DFT results

r²SCANh predicts that Pb8Zr4Ti3SiO24 (I4mm) has a magnetization M of 0.0 μB per atom. DFT (PBEsol) gives MoB3 (R-3m) a magnetization M of 0.0 μB per atom. r²SCAN+rVV10 gives RbPbBr3 (Pnma) a magnetization M of 0.0 μB per atom. r2SCAN meta-GGA predicts that Mn5B6 (Cmmm) has a magnetization M of 1.0 μB per atom. r2SCAN meta-GGA gives TiNbSbO6 (P-1) a magnetization M of 0.0 μB per atom. r²SCAN+rVV10 gives Sc6Sb5Se (C2/m) a magnetization M of 0.0 μB per atom. r2SCAN meta-GGA gives Nb3W(PO4)6 (R3) a magnetization M of 0.1 μB per atom. r²SCANh gives Ba3PbSn12O16 (P-6) a magnetization M of 0.0 μB per atom. r²SCAN+rVV10 predicts that Rb2SiAs2 (Ibam) has a magnetization M of 0.0 μB per atom. r2SCAN meta-GGA predicts that AuSCN (R3m) has a magnetization M of 0.0 μB per atom. r2SCAN meta-GGA gives LiHfAl6 (Fm-3m) a magnetization M of 0.0 μB per atom. r²SCAN+U predicts that CaLaMgWO6 (Pc) has a magnetization M of 0.1 μB per atom. r²SCAN+rVV10 predicts that Ca3CuAg (P21/m) has a magnetization M of 0.0 μB per atom. DFT (PBEsol) predicts that SrRh3P2 (C2/m) has a magnetization M of 0.0 μB per atom. r²SCAN+U predicts that Mn3Nb6O11 (P-3m1) (remark: the magnetic order is undecided) has a magnetization M of 0.0 μB per atom. r2SCAN meta-GGA predicts that Tl3NbO4 (Imm2) has a magnetization M of 0.0 μB per atom. r2SCAN meta-GGA predicts that CuCd2GaSe4 (I-42m) has a magnetization M of 0.0 μB per atom. r2SCAN meta-GGA gives Na2GdCl5 (Pnma) (remark: the magnetic order is undecided) a magnetization M of 0.9 μB per atom. r²SCAN+rVV10 gives perovskite DyCrO3 (remark: 4f moments left out) a magnetization M of 0.0 μB per atom. r²SCAN+rVV10 predicts that BaSbSe2F (P-1) has a magnetization M of 0.0 μB per atom. DFT-LDA gives orthorhombic PdGe a magnetization M of 0.0 μB per atom. r²SCAN+U gives Cs4MnF6 (R-3c) (remark: the magnetic order is undecided) a magnetization M of 0.5 μB per atom. r2SCAN meta-GGA gives Laves phase U2Fe3Ge (P63/mmc) a magnetization M of 0.3 μB per atom. Measurements on U2Fe3Ge (P63/mmc) find a saturation moment per atom of 0.1667 μB (2 K, magnetisation). vdW-DF3-opt2 gives ZrSeS2 (P21/m) a magnetization M of 0.0 μB per atom.